crystal	symmetry	theory	largest driving force per Ni atom to decompose in water at pH 14 from 0.6 to 1.5 V [eV]
Ni4Nb2O9	Pbcn, #60	derived from a Pourbaix diagram (r2SCAN+U, with tabulated energies of ions and oxides)	0.50